Computed values

According to r²SCAN+D3(BJ)-ATM, Y3Bi5O4 [C2, No. 5] has a V/N of 24.2 Å^3/atom.
At the r2SCAN meta-GGA level, MnCoNi3 [Cm, No. 8] shows a magnetic moment per atom of 1.53 μ_B/atom.
According to rVV10, TlSiTe3 [P-31m, No. 162] has a density of states within about 0.2 eV of the Fermi energy of 0.500 states/eV per atom, a modulus of rigidity (Hill average) of 9.04 GPa, an E_VRH of 24.54 GPa, an elastic constant C11 of 48.28 GPa, an elastic constant C12 of 23.21 GPa and an elastic constant C13 of 18.91 GPa.
According to HSE06 hybrid DFT, CaBiN [Pmmn, No. 59] has a bulk elastic modulus of 53 GPa.
At the HSE06 hybrid DFT level, Zr3Hf3Ge2Si [P-62m, No. 189] shows a V/N of 19.6 Å^3/atom.
In experiments on Sn (I41/amd), the volume is 27.05 Å³/atom (diffraction). According to r2SCAN meta-GGA, tin [Cmcm, No. 63] has a V/N of 38.1 Å^3/atom.
According to rSCAN, CaPdNiP2 [I-4m2, No. 119] (uniaxial strain ε = +2.4% along [001]) has a density of states within about 0.2 eV of the Fermi energy of 0.449 states/eV per atom.
According to r2SCAN meta-GGA, In3Ga2N4As [R3m] has a lattice constant a of 3.546 Å, a c-axis length of 44.08 Å, a D_calc of 6.381 g/cm^3 and an average nearest-neighbor distance ⟨d_NN⟩ of 2.086 Å.
According to r²SCAN+D3(BJ), molybdenum diarsenide [C2/m, No. 12] (+4.5% axial strain along [001] at fixed cross-section) has a density of states within about 0.2 eV of the Fermi energy of 0.269 states/eV per atom, a strain energy per atom of 28.11 meV/atom and a σ (uniaxial, tension positive) of 11.56 GPa.
At the LAK level, RhCu4Al5 [P4/m, No. 83] shows an E_f of -0.40 eV/atom.
According to PET-MAD-S 1.6+D3(BJ) (machine-learned potential), FrAgHgS2 [I-4m2] (remark: without LO-TO splitting) has a highest-frequency Γ mode without LO–TO splitting of 239 cm-1.
According to r2SCAN meta-GGA, ordered Cs0.75Rb0.25Au [Pm-3m, No. 221] has a V/N of 46.8 Å^3/atom.